Computed values

| crystal | space group | measured | method | remark | result |
|---|---|---|---|---|---|
| Ba2LaInSe5 | Cmc21 | - | hybrid DFT (HSE06) | - | computed smallest direct gap 1.91 eV; computed band gap in the presence of spin-orbit coupling 1.82 eV |
| Ag2RhV2S6 | P-1 | - | hybrid DFT (HSE06) | - | computed smallest direct gap 1.73 eV |
| CsK3Na2Bi2 | P3m1 | - | r2SCAN+rVV10 | - | computed smallest direct gap 0.37 eV; computed band gap in the presence of spin-orbit coupling 0.00 eV |
| NdGa3(BO3)4 | R32 | - | hybrid DFT (HSE06) | 4f levels left out | computed smallest direct gap 6.84 eV |
| Li2Co3MnO8 | C2/m | - | hybrid DFT (HSE06) | - | computed smallest direct gap 2.48 eV |
| Ba3Bi(BO3)3 | R-3 | - | DFT (r2SCAN) | - | computed smallest direct gap 3.84 eV; computed band gap in the presence of spin-orbit coupling 3.14 eV |
| Y(TeO3)F | P2_1/m | - | hybrid DFT (HSE06) | - | computed smallest direct gap 4.61 eV; computed band gap in the presence of spin-orbit coupling 4.53 eV; computed SOC-corrected minimum direct gap 4.60 eV |
| PdPtF6 | P21/c | - | hybrid DFT (HSE06) | - | computed smallest direct gap 3.40 eV |
| Eu2BiVO6 | Cmc2_1 | - | DFT (r2SCAN) | - | computed smallest direct gap 0.20 eV; computed band gap in the presence of spin-orbit coupling 0.13 eV |
| Ca3Th2HfP6 | C2/m | - | hybrid DFT (HSE06) | - | computed smallest direct gap 1.11 eV; computed band gap in the presence of spin-orbit coupling 0.42 eV; computed SOC-corrected minimum direct gap 1.01 eV |
| brownmillerite-type Sr2In2O5 | - | - | GW (G₀W₀@r2SCAN) | - | computed smallest direct gap 2.84 eV; quasiparticle weight at the valence band maximum 0.77; quasiparticle weight at the conduction band minimum 0.83; computed band gap in the presence of spin-orbit coupling 2.84 eV; computed SOC-corrected minimum direct gap 2.84 eV |
| P | Pmna | P (black phosphorus (orthorhombic), Cmce): band gap = 0.33 eV (4.4 K, scanning tunneling spectroscopy); P (black phosphorus, Cmce): band gap = 0.3 eV (bulk) | hybrid DFT (HSE06) | - | computed smallest direct gap 0.35 eV; computed band gap in the presence of spin-orbit coupling 0.33 eV; computed SOC-corrected minimum direct gap 0.35 eV |
| C18H11ClN2S | P-1 | - | r2SCAN+rVV10 | - | computed smallest direct gap 2.88 eV |
| Eu(BF4)2 | C2/m | - | hybrid DFT (HSE06) | - | computed smallest direct gap 4.77 eV |
| NaTl2AsF6 | Fm-3m | - | hybrid DFT (HSE06) | - | computed smallest direct gap 4.92 eV; computed band gap in the presence of spin-orbit coupling 4.64 eV; computed SOC-corrected minimum direct gap 4.68 eV |
| RbHgRhF6 | P312 | - | DFT (r2SCAN) | - | computed smallest direct gap 2.05 eV; computed band gap in the presence of spin-orbit coupling 1.88 eV |
| CsK3ZnSb2 | P6_3/mmc | - | hybrid DFT (HSE06) | - | computed smallest direct gap 1.72 eV; computed band gap in the presence of spin-orbit coupling 1.56 eV; computed SOC-corrected minimum direct gap 1.56 eV |
| 1:2 ordered perovskite Ba3MgTa2O9 | - | - | GW (G₀W₀@r2SCAN) | - | computed smallest direct gap 5.68 eV; quasiparticle weight at the valence band maximum 0.76; quasiparticle weight at the conduction band minimum 0.82; computed band gap in the presence of spin-orbit coupling 5.35 eV; computed SOC-corrected minimum direct gap 5.55 eV |
| YbSb2O4Cl | P4/mmm | - | hybrid DFT (HSE06) | - | computed smallest direct gap 1.99 eV |
| Ra2AcRuO6 | C2/m | - | DFT (r2SCAN) | - | computed smallest direct gap 1.34 eV; computed band gap in the presence of spin-orbit coupling 1.24 eV |
| Cd3MnTe4 | Pmm2 | - | hybrid DFT (HSE06) | - | computed smallest direct gap 2.01 eV; computed band gap in the presence of spin-orbit coupling 1.81 eV |
| BiNiO(AsO4) | P-1 | - | r2SCAN+U | - | computed smallest direct gap 3.61 eV; computed band gap in the presence of spin-orbit coupling 3.37 eV |
| TaC2H6TeCl5 | Cmc21 | - | r2SCAN+rVV10 | - | computed smallest direct gap 2.04 eV; computed band gap in the presence of spin-orbit coupling 1.93 eV |
| RbEuSiS4 | P2_12_12_1 | - | hybrid DFT (HSE06) | - | computed smallest direct gap 1.04 eV |
| CoInTiS3 | P2_1/m | - | hybrid DFT (HSE06) | - | computed smallest direct gap 1.18 eV |
| BiCuO3 | Pnma | - | hybrid DFT (HSE06) | - | computed smallest direct gap 1.65 eV; computed band gap in the presence of spin-orbit coupling 1.59 eV; computed SOC-corrected minimum direct gap 1.64 eV |
| TlBi3O4Br2 | Amm2 | - | DFT (r2SCAN) | - | computed smallest direct gap 2.44 eV; computed band gap in the presence of spin-orbit coupling 1.60 eV |
| C38H34N6O2 | P-1 | - | hybrid DFT (HSE06) | - | computed smallest direct gap 0.90 eV; computed band gap in the presence of spin-orbit coupling 0.90 eV |
| PbTm2Se4 | Pnma | - | hybrid DFT (HSE06) | 4f levels left out | computed smallest direct gap 2.66 eV |
| Ba2YGaS5 | Cmc2_1 | - | r2SCAN+rVV10 | - | computed smallest direct gap 2.01 eV |
| NaSn(C2O4)F·H2O | P-1 | - | hybrid DFT (HSE06) | - | computed smallest direct gap 3.95 eV; computed band gap in the presence of spin-orbit coupling 3.91 eV; computed SOC-corrected minimum direct gap 3.95 eV |
| Ba2EuWO6 | R-3 | - | hybrid DFT (HSE06) | - | computed smallest direct gap 0.62 eV |